Computed values

The (111) facet of ditantalum nitride (P4_2/mnm, tetragonal) was studied in r2SCAN, where its work function φ equals 4.29 eV.

Within RPBE, Ni4ScAs2 (P4_2/mnm, tetragonal) is found to have an adsorption energy of atomic hydrogen at the GGA-RPBE level of -0.57 eV, a RPBE adsorption energy of CH3 of 0.65 eV and an energy of adsorption of H minus that of CH3 using the Hammer–Hansen–Nørskov revised PBE (RPBE) functional of -1.22 eV.

When CuSmO2 (R-3m) is measured, the volume is 16.51 Å³/atom (diffraction). delafossite CuSmO2 was studied in r2SCAN, where its cell volume per atom equals 16.5 Å³/atom.

Within r2SCAN, Zn7Cd8ReSi16P32 (C2, monoclinic) is found to have a cell volume per atom of 20.0 Å³/atom.